Calculated properties

Compound  Space group  System  expt.  Theory  Remark  Maximum zone-center phonon frequency (no LO-TO splitting) [cm-1]
zinc-blende ZnS  F-43m  +2% biaxial strain in the (111) plane  unstrained ZnS (F-43m): highest zone-centre phonon 278 cm⁻¹ (at 16 K, by Raman scattering)  Stillinger-Weber (force field)  without LO-TO splitting  466
B2 FeAl  -  -1% uniaxial strain along [001]  -  DFT (PBEsol)  without LO-TO splitting  363
orthorhombic In$_2$NAs  Pmn2$_1$, #31  -  -  MACE-MPA-0 (machine-learned potential)  without LO-TO splitting  463
Zn2STe  R3m  +0.75% uniaxial strain along [0001]  -  MACE-MPA-0 (machine-learned potential)  without LO-TO splitting  256
trigonal Al$_3$As$_2$Sb  P3m1, #156  +1.5% biaxial strain in the (10-10) plane, other dimensions held  -  DFT (r2SCAN)  without LO-TO splitting  360
hcp Pd  -  -  -  DFT (r2SCAN)  without LO-TO splitting  213
orthorhombic B$_4$NP$_2$As  Amm2, #38  -  -  DFT (PBEsol)  without LO-TO splitting  909
W3MoFe8  P3m1  -  -  EAM (force field)  without LO-TO splitting  442
cubic AlN  F$\bar{4}$3m, #216  +1% uniaxial strain along [001]  AlN (F-43m): highest zone-centre phonon 646 cm⁻¹ (film, infrared spectroscopic ellipsometry)  DFT (r2SCAN)  without LO-TO splitting  664
InGa3As4  Amm2  +1.5% biaxial strain in the (001) plane  -  GFN1-xTB (tight binding)  without LO-TO splitting  229
tetragonal MgLaScO$_4$  I4mm, #107  -  -  MACE-MPA-0 (machine-learned potential)  without LO-TO splitting  753
orthorhombic ordered AlP$_{0.25}$Sb$_{0.5}$As$_{0.25}$  Pmm2, #25  -  -  DFT (PBEsol)  without LO-TO splitting  385
cubic WS$_3$  Pm$\bar{3}$m, #221  +2.4% biaxial strain in the (111) plane  -  rev-vdW-DF2  without LO-TO splitting  366
NbZr2O6  Immm  -  -  SevenNet-0 (machine-learned potential)  without LO-TO splitting  535
2H-SiC  P6$_3$mc, #186  -  SiC (3-layer polytype, F-43m): highest zone-centre phonon 795 cm⁻¹ (Raman)  DFT (PBE)  without LO-TO splitting  824
orthorhombic ordered Zr$_{0.5}$Ti$_{0.5}$NCl  Pmm2, #25  -  -  PET-OMAD-S+D3(BJ) (machine-learned potential)  without LO-TO splitting  692
cubic RuGe$_2$  Fm$\bar{3}$m, #225  on the lattice of RuCu2  -  PET-OMat-S (machine-learned potential)  without LO-TO splitting  214
HfPtS4  P2/m  -  -  PBE+D3(BJ)  without LO-TO splitting  345
cubic SiC$_7$  P$\bar{4}$3m, #215  +2.4% biaxial strain in the (001) plane  -  DFT (PBE)  without LO-TO splitting  1173
ZnSnSi2O7  C2  -  -  rigid-ion Morse (force field)  without LO-TO splitting  1004
GaAlSb2  Cm  -  -  MACE-MPA-0+D3(BJ) (machine-learned potential)  without LO-TO splitting  305
rhombohedral Sb$_2$Se$_2$Te  R$\bar{3}$m, #166  +3% biaxial strain in the (0001) plane  -  PBE+D3(BJ)  without LO-TO splitting  180
rhombohedral ordered Mg$_{0.5}$Zn$_{0.5}$SiO$_3$  R3, #146  -  -  SevenNet-l3i5 (machine-learned potential)  without LO-TO splitting  749
AlB2-type TaB2  P6/mmm  +1.12% shear strain between [11-20] and [1-100]  -  DFT (PBE)  without LO-TO splitting  813